DFT results

LDA gives AsAlNSb (P3m1, no. 156) (using the InAlNSb cell parameters) (remark: doubtful) a mean Fermi velocity of 7.246 10⁵ m/s.
PBE+SOC gives SrInSi₂ (P4/mmm, no. 123) (at p = 0.5 GPa) (remark: doubtful) a mean Fermi velocity of 7.383 10⁵ m/s.
r²SCAN gives hexagonal close-packed Ni (remark: doubtful) a mean Fermi velocity of 2.535 10⁵ m/s.
PBE gives Sn (Pm3̄m, no. 221) (at p = 0.5 GPa) (remark: doubtful) a mean Fermi velocity of 13.07 10⁵ m/s.
r²SCAN predicts that AlB2-type CaSi₂ (remark: doubtful) has a mean Fermi velocity of 7.080 10⁵ m/s.
LDA predicts that IrCu₂ (P3̄m1, no. 164) (remark: doubtful) has a mean Fermi velocity of 3.977 10⁵ m/s.
r²SCAN predicts that B2 GdMg has a mean Fermi velocity of 4.483 10⁵ m/s and a largest spin moment on one atom of 7.044 μB.
PBEsol gives EuGeN2 (P3m1) (+2.4% uniaxial strain along [1-100]) a mean Fermi velocity of 0.945 10⁵ m/s, a largest spin moment on one atom of 6.363 μB, an energy relative to the unstrained cell of 1.140 meV/atom and a uniaxial stress, positive in tension of 0.935 GPa.
PBE gives AuGaO₂ (P3m1, no. 156) a mean Fermi velocity of 1.290 10⁵ m/s.
TPSS gives cubic ReO₃ ((110) in-plane biaxial strain of +1%) a mean Fermi velocity of 8.375 10⁵ m/s, an energy relative to the unstrained cell of 3.398 meV/atom and a mean in-plane stress, positive in tension of 4.275 GPa.
PBEsol predicts that Ag2AuSn (P3m1) (+0.5% biaxial strain in the (0001) plane) has a mean Fermi velocity of 10.79 10⁵ m/s, an energy relative to the unstrained cell of 0.251 meV/atom and a mean in-plane stress, positive in tension of 0.383 GPa.
vdW-DF-cx predicts that PtTe₂ (P3̄m1, no. 164) (remark: doubtful) has a mean Fermi velocity of 5.413 10⁵ m/s.
r²SCAN gives hcp Re (P63/mmc) (+3% biaxial strain in the (11-20) plane) (remark: doubtful) a mean Fermi velocity of 5.143 10⁵ m/s.
PBEsol predicts that MnPtGa2 (Fm-3m) (on the lattice of MnCoGa2) has a mean Fermi velocity of 5.253 10⁵ m/s and a largest spin moment on one atom of 0.000 μB.
r²SCAN predicts that Pb₂CGe (R3m, no. 160) (remark: doubtful) has a mean Fermi velocity of 7.865 10⁵ m/s.
PBEsol predicts that WMoN₂ (P3̄m1, no. 164) ((0001) in-plane biaxial strain of -2%) has a mean Fermi velocity of 7.187 10⁵ m/s.
When MnTe (NiAs type, P63/mmc) at ambient pressure is measured, the ordered moment is 5 μB (for Mn). LDA predicts that MnTe (P6₃/mmc, no. 194) (at p = 2 GPa) has a mean Fermi velocity of 3.411 10⁵ m/s and a largest spin moment on one atom of 4.065 μB.
PBEsol predicts that TiMoN₂ (P3̄m1, no. 164) has a mean Fermi velocity of 3.767 10⁵ m/s.
vdW-DF-C09 gives L1₀-ordered AuAg (remark: doubtful) a mean Fermi velocity of 12.12 10⁵ m/s.
PBEsol gives α-Co (P6₃/mmc, no. 194) (remark: doubtful) a mean Fermi velocity of 3.524 10⁵ m/s.
PBE predicts that Ag₂Bi (P6/mmm, no. 191) has a mean Fermi velocity of 8.493 10⁵ m/s.
Measurements on Au (Fm-3m) find a shear modulus of 27 GPa. Measurements on Au (fcc, Fm-3m) find a Young's modulus of 78 GPa. BLYP predicts that hcp Au has a mean Fermi velocity of 13.47 10⁵ m/s, a shear modulus (Hill average) of 21.68 GPa, a Young's modulus (Hill average) of 61.23 GPa, an elastic constant C11 of 143.4 GPa, an elastic constant C12 of 110.3 GPa and an elastic constant C13 of 92.16 GPa.
r²SCAN gives CuBr2 (P4/mmm) a mean Fermi velocity of 5.139 10⁵ m/s.
AM05 predicts that bcc Ag has a mean Fermi velocity of 13.93 10⁵ m/s.